Simulation summary

1. monoclinic Au₄InSn in C2: GGA-PBEsol unit-cell edge length a 8.704 angstrom, lattice constant b 4.925 angstrom, lattice parameter c 6.495 angstrom, theoretical density 14.60 g/cm3, mean nearest-neighbour distance 2.846 angstrom, β (conventional cell) 123.4 deg
2. monoclinic Hf₂ZrTiSi₄ in Pm, +1.5% biaxial strain in the (100) plane: GGA-PBEsol unit-cell edge length a 5.135 angstrom, lattice constant b 3.784 angstrom, lattice parameter c 6.877 angstrom, theoretical density 7.561 g/cm3, mean nearest-neighbour distance 2.562 angstrom, shortest Hf–neighbor distance in the first coordination shell 2.649 angstrom
3. hexagonal TiWAlC in P6̄m2, at 8 GPa: GGA-PBEsol unit-cell edge length a 2.961 angstrom, lattice parameter c 13.38 angstrom, theoretical density 8.848 g/cm3, mean nearest-neighbour distance 2.242 angstrom, mean distance between the titanium site and the 3 closest atoms 2.053 angstrom
4. rhombohedral GaAlO₃ in R3̄, -2% uniaxial strain along [11-20]: GGA-PBE unit-cell edge length a 4.927 angstrom, lattice parameter c 13.44 angstrom, theoretical density 5.174 g/cm3, mean nearest-neighbour distance 1.884 angstrom, shortest Al–neighbor distance in the first coordination shell 1.867 angstrom, longest center-to-vertex distance in the Al coordination polyhedron 1.985 angstrom
5. Li2AuGa in F-43m: GGA-PBEsol unit-cell edge length a 6.138 angstrom, theoretical density 8.060 g/cm3, mean nearest-neighbour distance 2.658 angstrom; vs observed: a = 6.188 Å (diffraction)
6. orthorhombic Na₂FBr in Pmmn: GGA-PBE unit-cell edge length a 3.681 angstrom, lattice constant b 5.684 angstrom, lattice parameter c 7.748 angstrom, theoretical density 2.968 g/cm3, mean nearest-neighbour distance 2.508 angstrom, shortest Na–neighbor distance in the first coordination shell 2.340 angstrom
7. B2 NiGa: GGA-PBEsol unit-cell edge length a 2.873 angstrom, theoretical density 8.991 g/cm3, mean nearest-neighbour distance 2.488 angstrom, shortest Ni–neighbor distance in the first coordination shell 2.488 angstrom, longest center-to-vertex distance in the Ni coordination polyhedron 2.488 angstrom; vs observed: a = 2.89 Å (CsCl type)
8. orthorhombic TiPdSi₂ in Pmn2₁, +1% uniaxial strain along [001]: GGA-PBEsol unit-cell edge length a 3.902 angstrom, lattice constant b 5.701 angstrom, lattice parameter c 5.092 angstrom, theoretical density 6.170 g/cm3, mean nearest-neighbour distance 2.525 angstrom, shortest Si–neighbor distance in the first coordination shell 2.504 angstrom